DFT results

trigonal zirconium silicate in P-3m1, trigonal by PBE -> computed lowest direct bandgap 3.975 eV
trigonal Mg$_{2}$Cd$_{4}$S$_{3}$Se$_{3}$ in P3m1, trigonal by r²SCAN -> computed lowest direct bandgap 1.508 eV
cubic perovskite barium zirconate by HSE06@PBE -> computed lowest direct bandgap 5.329 eV; vs measured: smallest direct gap 5.3 eV (cubic perovskite, Γ-Γ)
tetragonal KLaSn$_{2}$O$_{6}$ in P4/mmm, tetragonal, +2% biaxial strain in the (001) plane by HSE06@PBE -> computed lowest direct bandgap 3.410 eV
GeSiO4 in Cmmm, +3% uniaxial strain along [010] by GW (G₀W₀@LDA) -> computed lowest direct bandgap 5.164 eV
hexagonal RbGe2AsBr2 in P-6m2, no. 187 by PBEsol (remark: doubtful: the gap is so narrow that the bands may be crossed or inverted) -> computed lowest direct bandgap 0.055 eV
orthorhombic Pb$_{2}$TiSnO$_{6}$ in Pmm2, orthorhombic by HSE06 -> computed lowest direct bandgap 3.400 eV
cubic cuprous oxide in Pn-3m, cubic, +3% uniaxial strain along [110] by GW (G₀W₀@PBE) -> computed lowest direct bandgap 1.007 eV; vs measured: unstrained Cu2O (cuprite, Pn-3m): band gap 2.17 eV (single crystal, 1.2 K, optical absorption)
rhombohedral ordered Si$_{0.5}$Ge$_{0.5}$ in R-3m, rhombohedral, +0.75% biaxial strain in the (0001) plane by HSE06 -> computed lowest direct bandgap 1.119 eV
TaNbV2O10 in Pm, +2.4% biaxial strain in the (100) plane, other dimensions held by AM05 -> computed lowest direct bandgap 1.738 eV
tetragonal Pb$_{3}$ZrTi$_{2}$O$_{9}$ in P4mm, tetragonal by HSEsol -> computed lowest direct bandgap 3.301 eV
monoclinic SnHfSiO$_{6}$ in P2, monoclinic by HSE06@PBE -> computed lowest direct bandgap 5.442 eV
wurtzite beryllium oxide in P6$_{3}$mc, hexagonal, +1.2% biaxial strain in the (0001) plane by PBEsol -> computed lowest direct bandgap 7.079 eV; vs measured: unstrained BeO (P63mc): band gap 10.6 eV
cubic perovskite sodium tantalate by GW (G₀W₀@PBE) -> computed lowest direct bandgap 4.273 eV; vs measured: NaTaO3 (perovskite, Pnma): band gap 4.0 eV (powder, solid-state synthesis at 850 °C)
monoclinic Ge$_{3}$Hf$_{3}$N$_{8}$ in C2, monoclinic by HSE06@PBE -> computed lowest direct bandgap 2.940 eV
ScPb2BiO6 in Amm2 by HSE06 -> computed lowest direct bandgap 0.618 eV
In4AlP5 in Imm2, at 8 GPa by HSE06@PBE -> computed lowest direct bandgap 2.144 eV; vs measured: Al0.2In0.8P (P63mc): band gap 1.8 eV (nanostructure, 300 K, broad cathodoluminescence peak assigned to the shell)
SnS2, sheet, +1.5% biaxial strain in its plane by PBEsol+D3(BJ) -> computed lowest direct bandgap 1.761 eV
HfZr3O8 in Pmmm, at 6 GPa by optB86b-vdW -> computed lowest direct bandgap 3.447 eV
B3 zinc oxide, +5.4% shear strain between [001] and [110] by r2SCANh -> computed lowest direct bandgap 1.968 eV; vs measured: unstrained ZnO (zinc blende, F-43m): band gap 3.27 eV
tetragonal ordered Ge$_{0.5}$Si$_{0.5}$S$_{2}$ in I-4, tetragonal, +2.4% uniaxial strain along [110] by HSE06 -> computed lowest direct bandgap 3.696 eV
orthorhombic silicon diselenide, -1.5% biaxial strain in the (001) plane by r2SCAN+rVV10 -> computed lowest direct bandgap 2.180 eV
GaAl6N7 in R3m by PBEsol -> computed lowest direct bandgap 3.218 eV
rhombohedral KBe$_{2}$BO$_{3}$F$_{2}$ in R32, rhombohedral, at 5 GPa by HSE06@PBE -> computed lowest direct bandgap 9.287 eV; vs measured: KBe2BO3F2 (R32) at ambient pressure: optical gap 9.7 eV (7 K, lowest)
Al4Se3S in P3m1 by PBE+D3(BJ) -> computed lowest direct bandgap 2.208 eV
cubic LaAlO3 in Pm-3m, -1% biaxial strain in the (111) plane by GW (G₀W₀@PBEsol) -> computed lowest direct bandgap 5.004 eV; vs measured: unstrained LaAlO3 (perovskite, R-3c): band gap 5.6 eV
TlBiS2 in R-3m by HSE06@PBE -> computed lowest direct bandgap 0.881 eV; vs measured: band gap 0.4 eV
tetragonal hafnium oxide in P4$_{2}$/mnm, tetragonal, on the lattice of TiO2 by HSE06 -> computed lowest direct bandgap 5.895 eV; vs measured: unstrained HfO2 (phase not stated): smallest direct gap 5.9 eV
orthorhombic ordered AlP$_{0.25}$As$_{0.5}$Sb$_{0.25}$ in Pmm2, orthorhombic by HSE06@PBE -> computed lowest direct bandgap 1.378 eV
monoclinic Cu$_{2}$InScO$_{4}$ in P2/m, monoclinic by PBEsol -> computed lowest direct bandgap 1.419 eV
orthorhombic W$_{3}$SeO$_{12}$ in Pmm2, orthorhombic by r²SCAN -> computed lowest direct bandgap 1.468 eV
hexagonal WSi2 in P6222 by HSEsol -> computed lowest direct bandgap 1.102 eV